[rev-vdW-DF2] Sc₂Si₄O₁₁ (P1̄), uniaxial strain ∥ [100]: +1.6%: calculated band-gap energy = 4.13 eV
[BLYP] Ni₂CoNb₃Si₃ (P3m1): calculated band-gap energy = 0.00 eV
[DFT-r2SCAN] ScAgSe₂ (P4₂/m): electron band mass = 1.28 m0
[DFT-PBEsol] Zn₂RbCl₅ (C2): Voigt–Reuss–Hill shear modulus = 4.32 GPa, E_VRH = 11.08 GPa, ν_H = 0.282, isotropic aggregate V_P = 2.192 km/s, v_t (polycrystal) = 1.208 km/s
[DFT-r2SCAN] BaSrMgLaTe4 (P2/m): θ_D^el = 204.4 K
[DFT-r2SCAN] Ti (R3̄m), uniaxial strain ∥ [11̄00]: -0.8%: V/N = 17.3 Å3/atom [expt.: unstrained Ti (P63/mmc): volume = 17.64 Å³/atom (diffraction)]
[DSH] SnO (Pca2₁), uniaxial strain ∥ [100]: +3%: photon energy at which the absorption coefficient reaches 10 μm⁻¹ = 3.619 eV, reflectance (589 nm) = 19.08 %, index of refraction n for 589 nm light = 2.551, 589 nm extinction coefficient = 0.000, index of refraction n for 193 nm light = 1.689, 193 nm extinction coefficient = 1.383 [expt.: unstrained SnO (P4/nmm): refractive index = 2.78 (at 589 nm)]
[PET-OMat-S (machine-learned potential)] IrCr₃N (Pm3̄m): V/N = 11.1 Å3/atom
[DFT-r2SCAN] Mg4SiGe3P2As6 (P1), +1.5% uniaxial strain along [001]: lattice parameter a = 6.786 Å, b = 6.825 Å, c = 8.463 Å, mass density = 3.739 g/cm³, average nearest-neighbor distance = 2.405 Å, shortest As–X distance (X in the first shell) = 2.357 Å
[DFT-PBEsol] MnPd3Ni12 (P4/mmm): D(E) averaged from about 0.4 eV below to about 0.4 eV above E_F = 1.425 states/eV per atom, spin polarization near the Fermi level = -44.99 %, Voigt–Reuss–Hill shear modulus = 94.03 GPa, E_VRH = 245.3 GPa, elastic modulus C11 = 286.4 GPa, elastic modulus C12 = 178.7 GPa
[LDA+U] VInCaF₆ (P312): maximum spin magnetic moment on a single atom = 1.843 μB
[DFT-PBEsol] LuTaO4 (I41/a) (remark: doubtful): electron band mass = 1.95 m0